Simulation summary

| Crystal | Space group | experimental value | Method | V/N [Å³/atom] |
|---|---|---|---|---|
| NaCaCl3 | R-3 | - | DFT-r2SCAN | 26 |
| Bi₂BeTi₄ | I4/mcm, no. 140 | - | DFT-r2SCAN | 19 |
| Zr21S8 | I4/m | - | DFT-r2SCAN | 20 |
| Sb2SiTe4 | R-3m | - | r²SCAN+rVV10 | 30 |
| VTi₂O₄ | Imma, no. 74 | - | HSEsol | 11 |
| Ba₂Rb₂O₃ | C2/m, no. 12 | - | DFT-r2SCAN | 26 |
| L21 SnPd₂Tm | - | volume = 19.14 Å³/atom (diffraction) | r²SCAN+rVV10 | 18 |
| Sc2CuS | Cmcm | - | DFT-r2SCAN | 18 |
| In₃Ca | Pm-3m, no. 221 | - | revTPSS | 25 |
| rhombohedral GST-427 | - | - | r²SCAN+rVV10 | 29 |
| Co₆Y₁₂Te | Im-3, no. 204 | - | DFT-r2SCAN | 24 |
| AlZn₂AgTe₄ | I-42m, no. 121 | - | r²SCAN+rVV10 | 29 |
| Ni₃AgO₂F₆ | P-3m1, no. 164 | - | r²SCAN+U | 12 |
| AsSe₂ | C2, no. 5 | - | DFT-r2SCAN | 29 |
| InBi₃Se₆ | Pm, no. 6 | - | r²SCAN+rVV10 | 28 |
| VNbO₄ | Pbcn, no. 60 | - | DFT-r2SCAN | 11 |
| NbRb₇As₄ | Pmn2₁, no. 31 | volume = 36.18 Å³/atom (diffraction) | r²SCAN+rVV10 | 35 |
| SrZnC₂O₆ | R-3, no. 148 | - | DFT-r2SCAN | 12 |
| Mo15Se19 | P63/m | Mo15Se19 (R-3c): volume = 22.53 Å³/atom (diffraction) | DFT-r2SCAN | 23 |
| scandium niobate | I4₁/a, no. 88 | - | DFT-r2SCAN | 11 |
| Ca2Fe7O11 | C2/m | - | DFT-r2SCAN | 10 |
| Al₃Pt₅ | Pbam, no. 55 | - | DFT-PBEsol | 14 |
| TaO | Pm-3m | TaO (Fm-3m): volume = 10.50 Å³/atom (diffraction) | DFT-r2SCAN | 12 |
| Mg4HgSe5 | R3m | - | DFT-HSE06 | 27 |